Calculated properties

crystal, symmetry, case, method, remark, result, experiment
β-TeO2, Pbca, -, r2SCAN+D4, -, calculated direct gap Eg^dir 2.62 eV, optical gap = 3.7 eV (optical absorption)
Na₂Bi₃Te₆, R3̄m, -, r2SCAN, -, cell volume per atom 33.6 Å^3/atom, -
Ba₂AuAl(100) surface, P2₁/m, -, r2SCAN, -, work function φ 1.83 eV, -
"CuInSe₂ containing 10^17.2 Li atoms/cm³, grown at 600 °C, anion richness 1 (0 = anion-poor, 1 = anion-rich) and copper share 1", -, -, VASP (PBEsol with hybrid band edges), -, log10 of the hole concentration in cm⁻³ 17.22; common logarithm of the compensating charge per cubic centimetre 20.25; supersaturation of the dopant -0.798 eV, -
RbAu4Sn5, I-4, (310) surface, r2SCAN, perhaps lowered by a distortion, γ_surf 0.39 J/m2, -
PbTh₃Si₄O₁₆, Cm, -, r2SCAN+rVV10, -, cell volume per atom 13.0 Å^3/atom, -
LaAgTe2, P3m1, -, r2SCAN+rVV10, -, cell volume per atom 33.8 Å^3/atom, -
ScPb, Fm-3m, -, r2SCAN+rVV10, -, calculated bandgap 0.00 eV, -
layer of sphalerite-structure BP 5 micrometres thick containing 2 × 10¹⁵ dopants per cubic centimetre, -, -, VASP (PBE), -, reverse breakdown voltage 258 V; critical field Ec 0.614 MV/cm; field at which the electron impact ionization coefficient reaches 10⁴ cm⁻¹ 0.759 MV/cm; drift velocity of electrons at breakdown 1.35 10⁷ cm/s, -
ThZrSb, I4/mmm, -, r2SCAN+rVV10, -, cell volume per atom 26.8 Å^3/atom, -
TlInF₆, R3̄, -, r2SCAN+rVV10, -, volumetric mass density 6.23 g/cm^3; ΔE vs. competing phases 40 meV atom⁻¹; crystal binding energy relative to isolated atoms 3.70 eV/atom, -
LiRh, P6̄m2, -, PBE, -, formation energy per atom -0.18 eV/atom, -
CdBr(011̄3) surface, P3̄m1, -, r2SCAN+rVV10, -, γ_surf 0.23 J/m2, -
RbAcTiO₄, P2₁/c, -, r2SCAN, -, calculated bandgap 5.05 eV, -
double perovskite calcium orthotellurate, -, -, PBEsol, -, magnetization M 0.00 μ_B/atom, -
Ca2Pd8As, P4/mmm, -, r2SCAN, -, cell volume per atom 16.9 Å^3/atom, -